DFT results

formula, space group, case, functional, remark, result, expt.
GeSi3, "P3m1, #156", "neutral vacancy on the Si sublattice (next to 3 Ge and 1 Si), 36-atom cell", r2SCAN meta-GGA, doubtful, net spin moment of the cell 0.500 μB; largest spin moment on one atom 0.152 μB, -
InAg3, "P-3m1, #164", -, PET-OMat-S (machine-learned potential), -, volume 19.4 Å³ per atom, InAg3 (Pm-3m): volume 17.79 Å³/atom (diffraction)
BaGa2Au3, P-3m1, -, r2SCAN+D3(BJ), doubtful: it includes the strain energy of another functional's geometry, energy of formation -0.50 eV per atom, -
WSeTe, "Pnnm, #58", "isolated sheet, 1 layer", HSE06@PBE, -, calculated smallest direct gap 1.939 eV, -
GaBN2(11-20) surface, "R3m, #160", 8.6 Å film, GLLB-SC, -, calculated smallest direct gap 4.075 eV, -
Pd4LaSrAs4(010) surface, "C2/m, #12", 4.3 Å film, DFT (PBEsol), -, calculated band gap 0.00 eV, -
CoNiSi2, Pmc21, "(010) surface, 11.6 Å film", DFT (PBE), -, calculated band gap 0.00 eV, -
ZnCuSe2, "R3m, #160", -, DFT (PBE), -, elastic constant C13 39.44 GPa; elastic constant C33 90.05 GPa; elastic constant C44 12.96 GPa; Poisson's ratio (Hill average) 0.364; longitudinal speed of sound in a polycrystal 3.861 km/s; transverse speed of sound in a polycrystal 1.783 km/s, -
chalcopyrite CuGaS2, I-42d, "(110) surface, 5.6 Å film", DFT (PBE), doubtful: it includes the strain energy of another functional's geometry, surface energy 0.41 J/m², -
Al2GaH9, "P-3m1, #164", -, DFT (PBE), -, calculated band gap 0.00 eV, -
orthorhombic InS, Pnnm, "(010) surface, 16.0 Å film", WC, doubtful: it includes the strain energy of another functional's geometry, surface energy 0.78 J/m², -
GeSb2Se2Te2, "R3m, #160", "isolated sheet, 2 layers", rev-vdW-DF2, -, mean distance to the nearest neighbour 2.877 Å; height between the outermost atoms 24.43 Å; mean spacing of the layers 13.51 Å, -
SnSi4C5, "P3m1, #156", "substitutional B impurity at the C site (site 3 of 5), 1 in 20", PET-MAD-S 1.6+D3(BJ) (machine-learned potential), -, substitution energy 1.89 eV, -
Sn3PtSe4S4, C2/m, -, DFT (PBEsol), -, energy of mixing from Sn3PtS8 and Sn3PtSe8 in the R-3m structure 6.796 meV/atom, -
In3ScO6, "R3, #146", "substitutional Ga impurity at the In site (site 1 of 3), 1 in 9", MACE-MPA-0 (machine-learned potential), -, substitution energy -0.41 eV, -
hafnium carbide, -, "(001)-oriented film, about 9 Å thick", RPBE, -, calculated band gap 0.00 eV, -
KRbNiO2, Cmcm, -, r2SCAN meta-GGA, -, calculated band gap 1.78 eV, -
CoRuV2Ge2, "Pmn21, #31", -, DFT-LDA, -, density of states within about 0.4 eV of the Fermi level 1.011 states/eV per atom, -
θ-alumina(001) surface, -, 16.5 Å film, rigid-ion Morse (force field), -, surface energy 2.47 J/m², Al2O3 (phase not stated): mean surface energy 0.905 J/m² (face)
fluorite-type cobalt disilicide, "Fm-3m, #225", -, r2SCAN meta-GGA, -, volume 12.5 Å³ per atom, volume 12.87 Å³/atom (diffraction)
Na3SbO3, I-43m, "neutral Sb vacancy, 28-atom cell, from the pure elements", AM05, doubtful: it includes the strain energy of another functional's geometry, defect formation energy 7.95 eV, -
rutile GeO2, P42/mnm, "(001) surface, 8.7 Å film", SCAN, -, calculated band gap 1.07 eV, "bulk GeO2 (rutile, P42/mnm): band gap 4.68 eV (10 K, optical absorption)"
diamond cubic silicon, "Fd-3m, #227", -, HSE06 hybrid DFT, -, calculated widest gap near the Fermi level 1.178 eV; calculated gap between filled and empty levels 1.178 eV, band gap 1.12 eV (diamond structure)
Ag5O6I, R-3c, -, DFT (PBEsol), -, lattice constant a 5.829 Å; lattice constant c 32.56 Å, "a = 5.937, c = 32.147 Å (diffraction)"